Simulation summary

GW (G0W0 from r²SCAN) gives LaAg(CO3)2 in C2/c a calculated smallest valence-to-conduction band separation at the same k-point of 6.03 eV, a quasiparticle residue at the top of the valence band of 0.79, a Z_CBM of 0.84, a calculated band gap in the presence of spin-orbit coupling of 5.97 eV and a calculated SOC-corrected minimum direct gap of 6.00 eV.

HSE06 gives Ni3V2O8 in Cmce a calculated smallest valence-to-conduction band separation at the same k-point of 4.01 eV. Experiment gives it a band gap of 2.35 eV (Kagome staircase, commensurate antiferromagnetic state, single crystal, 1.6 K, optical absorption).